compound & system & functional & V/N [Å3/atom] & measured \\
\hline
clausthalite (PbSe) & -1.5% biaxial strain in the (111) plane & SCAN & 29 & unstrained PbSe (Fm-3m): volume 28.67 Å³/atom (298 K, diffraction) \\